LiTaF3 (space group P63/mmc), -2.4% uniaxial strain along [1-100], other dimensions held by GGA-PBEsol -> density of states within about 0.2 eV of the Fermi energy 0.869 states/eV per atom, strain energy 1.595 meV per atom, longitudinal stress in uniaxial tension (+) or compression (−) -1.284 GPa
wurtzite ZnSe, external pressure of 2 GPa by GGA-PBE -> volume per atom 22.8 Å³ per atom [experimental value: ZnSe (P63mc) at ambient pressure: volume = 22.39 Å³/atom (diffraction)]
KCoF3 (space group P4/mmm), at 3 GPa by LDA -> density of states within about 0.4 eV of the Fermi energy 0.709 states/eV per atom, largest local magnetic moment (spin contribution) 2.558 Bohr magnetons [experimental value: KCoF3 (P4/mmm) at ambient pressure: ordered moment = 3.33 μB (powder, for Co, neutron diffraction)]
ordered AlP0.5Sb0.5 (space group P3m1), external pressure of 3 GPa by LDA (remark: doubtful) -> calculated electronic band gap 0.34 eV
fluorite-type CoSi2 (space group Fm-3m), -0.8% biaxial strain in the (110) plane by GFN1-xTB (tight binding) -> softest optical mode frequency at q = 0 (negative if unstable) 306.4 cm-1
Hf3SiO8 (space group Cmmm), Pmmn ordering by HSE -> calculated electronic band gap 4.43 eV
CoVSe4 (space group Cmmm), external pressure of 7.5 GPa by LDA -> calculated electronic band gap 0.00 eV
SiO2 (space group I41/amd), at 8 GPa by rigid-ion Morse (force field) (remark: doubtful: it includes the strain energy of another functional's geometry) -> enthalpy relative to the Ibam phase -549.4 meV per atom